AlSiP in R3m, +1.5% biaxial strain in the (11-20) plane; r2SCAN meta-GGA; V/N: 20.9 Å3/atom
CsKBaMnBr6 in P3m1; DFT (PBEsol); V/N: 38.8 Å3/atom
ZrPt2Ge3 in Pm; DFT (PBEsol); V/N: 18.8 Å3/atom
Lu2C3N6 in R-3c, rhombohedral; PET-OMAD-S (machine-learned potential); V/N: 14.9 Å3/atom; vs expt.: volume 15.13 Å³/atom (293 K, diffraction)
Cs2AgAuTiS4 in C222, orthorhombic; DFT-LDA; V/N: 25.2 Å3/atom
Cu2GaAlTe4 in I-42m, tetragonal; PET-OMAD-S+D3(BJ) (machine-learned potential); V/N: 26.0 Å3/atom
Be3ZnSe4 in P-43m, at 7.5 GPa; vdW-DF3-opt1; V/N: 16.9 Å3/atom
Cs5AgCl4 in I4/mmm, tetragonal, -1.6% [001] uniaxial strain; HSE06 hybrid DFT; V/N: 45.6 Å3/atom
MgYPtGe2 in I-4m2, tetragonal; WC; V/N: 18.7 Å3/atom
Al5P2As2Sb in Imm2, orthorhombic, P = 4 GPa; DFT (PBEsol); V/N: 21.9 Å3/atom
copper aluminum ditelluride in P-4m2, tetragonal; r2SCAN meta-GGA; V/N: 27.4 Å3/atom
Ag2CuAl6 in P-3m1; r2SCAN+SOC; V/N: 17.5 Å3/atom
Rh5Cd in P4/mmm, +2.4% uniaxial strain along [110]; HSEsol; V/N: 14.1 Å3/atom
chlorofluoromethane in P21, monoclinic, P = 2 GPa; r2SCAN+D3(BJ); V/N: 11.2 Å3/atom; vs expt.: CH2ClF (P21) at ambient pressure: volume 13.39 Å³/atom (30 K, diffraction)
molybdenum mononitride in P63/mmc, hexagonal, +1% [0001] uniaxial strain; MACE-MPA-0 (machine-learned potential); V/N: 10.0 Å3/atom; vs expt.: unstrained MoN (P63mc): volume 10.01 Å³/atom (diffraction)
MgCd2Te3 in P-3m1; r2SCAN meta-GGA; V/N: 27.6 Å3/atom
B19 WIr; r2SCAN+D3(BJ); V/N: 14.7 Å3/atom; vs expt.: volume 14.78 Å³/atom (diffraction)
cesium dichlorobromide in R-3m, rhombohedral; PET-MAD-S 1.6 (machine-learned potential); V/N: 33.5 Å3/atom
KLaSn2O6 in C2/m, monoclinic; MACE-MPA-0 (machine-learned potential); V/N: 19.0 Å3/atom
TaNb2B6 in R-3m, rhombohedral; rSCAN; V/N: 9.2 Å3/atom
Nb2TaMo in Pmmm, orthorhombic; r2SCAN meta-GGA; V/N: 17.3 Å3/atom
In4GeBi2S in I-42m, tetragonal; r2SCAN meta-GGA; V/N: 33.0 Å3/atom
BiAlF6 in R-3, at 8 GPa; PET-MAD-S 1.6 (machine-learned potential); V/N: 11.6 Å3/atom
Ta2Ti2GeSi in P4mm, tetragonal; HSEsol; V/N: 15.4 Å3/atom